First-principles data

formula	symmetry	system	method	remark	result	expt.
(NH4)2Cu(C2O4)2	P21/c	-	r2SCAN+rVV10	the magnetic order is undecided	maximum local magnetic moment 0.67 μ_B; μ_0M_s 0.06 T; ferromagnetic stabilization energy relative to the lowest competing magnetic order 0.0 meV per magnetic atom	-
CoK3Br5	Pnma	-	r2SCAN+U+rVV10	-	volume per atom 31.7 Å³/atom	-
HfGeO4	I41/a	-	r2SCAN+rVV10	-	shear modulus 106 GPa; Young's modulus of elasticity 278 GPa	-
cubic PbF2	-	-	r²SCAN	-	shear modulus 25 GPa; Young's modulus of elasticity 67 GPa	shear modulus = 22.43 GPa (fluorite, single crystal, 298 K, Hill average of single-crystal constants, resonance), Young's modulus = 60.6 GPa (β)
K2SrBe2F8	R-3m	-	r²SCAN	-	bulk elastic modulus 50 GPa	-
Ta2MoRe	Fm-3m	-	r²SCAN	-	magnetic moment per atom 0.00 Bohr magnetons per atom	-
CdBe2Se3	Cc	-	r²SCAN	-	ρ_calc 4.97 g cm⁻³; energy relative to competing phases 44 meV atom⁻¹; cohesive energy 3.55 eV per atom	-
Sc4CaO6	Cmcm	(013) facet	r²SCAN	-	surface energy 1.16 J/m^2	-
V4CaO6	Cmcm	-	HSE	-	magnetic moment per atom 0.00 Bohr magnetons per atom	-
FeSiB	Cmcm	double counting: fixed, bands: r2scan, kelvin: 600	r2SCAN+DMFT at 600 K with a fixed double counting	-	magnetic-ion contribution to the states at the poorer edge of the DMFT gap (0 if there is no gap or a wide band sets it) 0.00 %	-
Fe5Co4	I4/mmm	-	r²SCAN	-	maximum local magnetic moment 3.09 μ_B; μ_0M_s 2.48 T; magnitude of the spin polarisation P at the Fermi energy 20 %; ferromagnetic stabilization energy relative to the lowest competing magnetic order 101 meV per magnetic atom	-
MnFe2B4	Immm	(114) surface	r2SCAN+rVV10	-	work function φ 4.69 eV	-
Mg2P2Se6	R-3	-	r2SCAN+rVV10	-	magnetic moment per atom 0.00 Bohr magnetons per atom	-
Mg2BaCl6	P-31m	-	r²SCAN	-	volume per atom 27.4 Å³/atom	-
Sr2Fe2O5	Fmmm	-	HSE	-	theoretical band gap 3.18 eV	Sr2Fe2O5 (Ima2): band gap = 2.0 eV (film, optical transmission edge)
VPtO4	I4_1md	-	r²SCAN	-	magnetic moment per atom 0.00 Bohr magnetons per atom	-
ordered CuTe0.5S0.5	Pca2_1	(110) facet	r²SCAN	perhaps lowered by a distortion	surface energy 0.32 J/m^2	-
CuRh2Ti	P4/mmm	-	a learned potential, quasi-harmonic to first order, on a structure that the potential relaxed and DFT didn't	-	MLIP-predicted CLTE at T = 300 K, averaged over the three axes 9.5 ×10⁻⁶ K⁻¹; average linear CTE (300–1000 K, MLIP) 10.0 ×10⁻⁶ K⁻¹; Grüneisen γ (300 K, ML potential) 2.09; α_V K_T (300 K, ML potential) 6.05 MPa/K; a-axis CTE at 300 K (MLIP) 14.0 ×10⁻⁶ K⁻¹; linear thermal expansivity parallel to b at T = 300 K (machine-learned force field) 14.0 ×10⁻⁶ K⁻¹	-
ordered Hg0.5Zn0.5O	R-3m	-	a learned potential, harmonic, on a structure that the potential relaxed and DFT didn't	-	wavenumber of the lowest-lying q = 0 optical phonon computed with an ML potential (negative for an unstable mode) 97 1/cm; ω_max(Γ) (MLIP, no LO-TO splitting) 693 1/cm; lowest phonon frequency at cell-doubling wavevectors from a machine-learning potential (negative if imaginary) -17 1/cm; largest imaginary phonon frequency from a machine-learning potential (given as negative, 0 if none) -17 1/cm; MLIP maximum phonon frequency 766 1/cm	-
Al2CoMn2B2	Cmmm	(150) facet	r²SCAN	-	surface energy 2.42 J/m^2	-
CrF3	Imma	-	r2SCAN+U	-	magnetic moment per atom 0.00 Bohr magnetons per atom	-
MnMgO3	R-3	-	r²SCAN	-	volume per atom 9.6 Å³/atom	-
RhTiAs	Pnma	(101) facet	r²SCAN	-	work function φ 3.93 eV	-
CaPb2Sb2	R-3m	-	r²SCAN	-	shear modulus 18 GPa; Young's modulus of elasticity 46 GPa	-